Computed values

According to DFT (LDA), the point defect S(N) in molybdenum mononitride (P63/mmc) (1 in every 16 substituted) (remark: doubtful: it includes the strain energy of another functional's geometry) has a substitution energy of 2.29 eV.
According to PBE+D3(BJ), Al2GaSe2S (Cm) has a mean separation ⟨d⟩ between aluminum and its 4 closest neighbors of 2.444 Å.
As measured, Sb2Te3 (R-3m) has a volume of 31.97 Å³/atom (302 K, diffraction). According to PBE+D3(BJ), antimony tritelluride (R-3m) has a volume of 31.4 Å³ per atom.
According to DFT (PBE), the (100) surface of FeB-type TiSi (Pnma) (9.8 Å film) has a surface formation energy of 2.32 J m⁻².
According to optB88-vdW, B3 beryllium monosulfide has a volume of 14.5 Å³ per atom.
According to PBE+D3(BJ), the point defect Br(S) (next to 3 Mo) in TaMoS4 (P-6m2) (1 in every 16 substituted) has a unit-cell parameter a of 3.235 Å, a unit cell dimension c of 11.96 Å, a mean dopant-site bond length (CN = 3) of 2.597 Å and a ΔV_atom/V_atom of 0.036 %.
According to DFT (PBEsol), the (101) surface of EuCo2As2 (I4/mmm) (11.1 Å film) has a magnetic moment of 1.45 μ_B/atom.
According to DFT (PBE), the (11-20) surface of PtSeTe (P3m1) (5.9 Å film) (remark: doubtful: it includes the strain energy of another functional's geometry) has a surface formation energy of 0.74 J m⁻².
According to DFT (PBE), the point defect Cd(Mg) in MgCuZn (Imma) (25% Cd-doped) has an electronic density of states near the Fermi level (within about 0.4 eV) of 0.230 states/eV per atom.
According to rev-vdW-DF2, a two-dimensional structure of Sn2SbS2I3 (Cmc21) (number of layers: 2) has a valence band maximum below the vacuum level of 5.51 eV.
At the DFT (LDA) level, the (100) surface of Ga3P2As (I-4m2) (7.8 Å thick layer) shows an E_vac − E_CBM of 4.39 eV.
At the DFT (PBEsol) level, IrAl (R-3m) (remark: doubtful) shows an electronic density of states near the Fermi level (within about 0.4 eV) of 0.269 states/eV per atom.